First-principles data

crystal & symmetry & case & method & result & experiment \\
\hline
tetragonal Al$_{5}$Ni$_{3}$PtCo & P4mm & P4mm chemical order, 9% hetero-pairs & r2SCAN meta-GGA & lattice constant a 2.896 Å; lattice constant c 14.55 Å; density 7.690 g/cm³; mean distance to the nearest neighbour 2.490 Å & - \\
tetragonal PdNiCo$_{10}$Mn$_{8}$ & I4/mmm & -2.4% biaxial strain parallel to (001) & DFT (PBEsol) & lattice constant a 3.857 Å; lattice constant c 29.46 Å; density 9.046 g/cm³; mean distance to the nearest neighbour 2.402 Å; shortest distance from Ni to its first shell of neighbours 2.549 Å; longest distance from Ni to its first shell of neighbours 3.014 Å & - \\
tetragonal AuCs$_{5}$O$_{2}$Te & P4/mmm & - & HSE06 hybrid DFT & lattice constant a 6.001 Å; lattice constant c 9.850 Å; density 4.780 g/cm³; mean distance to the nearest neighbour 2.776 Å; shortest distance from Te to its first shell of neighbours 3.989 Å; longest distance from Te to its first shell of neighbours 4.243 Å & - \\
orthorhombic SnCa$_{2}$O$_{4}$ & Pbam & - & HSE06 hybrid DFT & lattice constant a 5.746 Å; lattice constant b 9.757 Å; lattice constant c 3.266 Å; density 4.767 g/cm³; mean distance to the nearest neighbour 2.153 Å; shortest distance from Sn to its first shell of neighbours 2.025 Å & a = 5.75, b = 9.699, c = 3.266 Å (orthorhombic Pb2PtO4-type, powder XRD, on the paper's own axes) \\
orthorhombic Al$_{2}$Ga$_{3}$AsNP$_{3}$ & C222$_{1}$ & +0.5% biaxial strain parallel to (001) & r2SCAN meta-GGA & lattice constant a 5.340 Å; lattice constant b 26.23 Å; lattice constant c 5.287 Å; density 3.991 g/cm³; mean distance to the nearest neighbour 2.174 Å; shortest distance from As to its first shell of neighbours 2.448 Å & - \\
RhNiAgIn3 & Amm2 & +1% biaxial strain in the (001) plane & r2SCAN meta-GGA & lattice constant a 3.227 Å; lattice constant b 4.658 Å; lattice constant c 13.78 Å; density 9.840 g/cm³; mean distance to the nearest neighbour 2.747 Å; shortest distance from Ni to its first shell of neighbours 2.666 Å & - \\
tetragonal Fe$_{3}$Ta$_{2}$Zr & P4/mmm & ferromagnetically ordered & DFT (PBEsol) & lattice constant a 3.049 Å; lattice constant c 9.329 Å; density 11.89 g/cm³; mean distance to the nearest neighbour 2.620 Å & - \\
rhombohedral Ag$_{5}$Pt$_{3}$ & R$\bar{3}$m & - & r2SCAN meta-GGA & lattice constant a 5.650 Å; lattice constant c 14.18 Å; density 14.29 g/cm³; mean distance to the nearest neighbour 2.825 Å; shortest distance from Pt to another atom 2.825 Å & - \\